Pb2GaNbO6 (Amm2) was studied in hybrid DFT (HSE06), where its computed band-gap energy equals 3.10 eV.
Within WC, WNaOH3 (P-1) is found to have a computed band-gap energy of 0.00 eV.
Within hybrid DFT (HSE06), Al4Ga4N5P3 (Pm) (uniaxial [001] strain of -2.25%) (remark: doubtful: the step to a band edge, which was taken from another method's bands, may not hold here) is found to have a computed band-gap energy of 0.00 eV.
CdKSb (P4/nmm) (uniaxial [110] strain of +1.5%) was studied in AM05, where its computed band-gap energy equals 0.00 eV.
Within WC, SnAgCoMn (F-43m) (uniaxial [111] strain of +1.6%) is found to have a computed band-gap energy of 0.00 eV.
When TiO2 (anatase, I41/amd) is measured, the band gap is 3.2 eV. Within revPBE, fluorite TiO2 is found to have a computed band-gap energy of 1.15 eV.
Measurements on ZnSe (F-43m) find a band gap of 2.7 eV (p-type). 6H-ZnSe (P63mc) was studied in HSE06@PBE, where its computed band-gap energy equals 2.14 eV.
As measured, unstrained AlP (zinc blende, F-43m) has a band gap of 2.43 eV (298 K). Within HSE06@PBE, AlP (P63mc) (on the lattice of AlAs) is found to have a computed band-gap energy of 2.73 eV.
Within HSE06@PBE, ordered Sn0.125Si0.875C (P3m1) is found to have a computed band-gap energy of 1.76 eV.
In the lab, unstrained TaLiO3 (R3c) shows a band gap of 4.7 eV. ferroelectric TaLiO3 (R3c) (ε_biax = +2.4% in the (11-20) plane) was studied in DFT (PBEsol), where its computed band-gap energy equals 3.66 eV.
Within hybrid DFT (HSE06), GaAl2B2As5 (Imm2) (-2% uniaxial strain along [100]) is found to have a computed band-gap energy of 1.12 eV.
AlLuLa2O6 (R-3) was studied in hybrid DFT (HSE06), where its computed band-gap energy equals 6.36 eV.
Within DFT (PBEsol), W3ZrHf4C8 (Cm) (ε_biax = -2.4% in the (001) plane) is found to have a computed band-gap energy of 0.00 eV.
Within DFT (PBEsol), Fe3Mn (Pm-3m) (remark: doubtful) is found to have a computed band-gap energy of 0.00 eV.
NiLa2S4 (I4/mmm) was studied in hybrid DFT (HSE06), where its computed band-gap energy equals 0.00 eV.
Al2LuLaO6 (P-3m1) (ε_biax = +2.25% in the (11-20) plane) was studied in PBE+D3(BJ), where its computed band-gap energy equals 3.28 eV.
In experiments on GaPO4 (P3121) at ambient pressure, the band gap is 7.1 eV. Within HSEsol, quartz-type GaPO4 (at 16 GPa) is found to have a computed band-gap energy of 7.07 eV.
When unstrained SiC (8H, P63mc) is measured, the band gap is 2.86 eV (indirect, exciton gap). 8H-SiC (P63mc) (-1% biaxial strain in the (0001) plane) was studied in HSE06@PBE, where its computed band-gap energy equals 2.63 eV.
TiSnC2 (R-3m) (at 3 GPa) was studied in DFT (r2SCAN), where its computed band-gap energy equals 0.00 eV.
ordered Mg0.4Zn0.6S0.8Se0.2 (R3m) (same cell size and shape as Cd2Zn3S4Se) was studied in DFT (PBEsol), where its computed band-gap energy equals 1.52 eV.
Within DFT (r2SCAN), ordered Ge0.4Si0.6 (R-3m) is found to have a computed band-gap energy of 0.58 eV.
MgB2TiO6 (R-3) (+1.6% biaxial strain in the (11-20) plane) was studied in DFT (PBE), where its computed band-gap energy equals 2.76 eV.
Within HSE06@PBE, ordered Hf0.5Zr0.5Se2 (P4/nbm) is found to have a computed band-gap energy of 1.24 eV.
Within DFT (LDA), Ag2Hf2O5 (P4/mmm) is found to have a computed band-gap energy of 0.00 eV.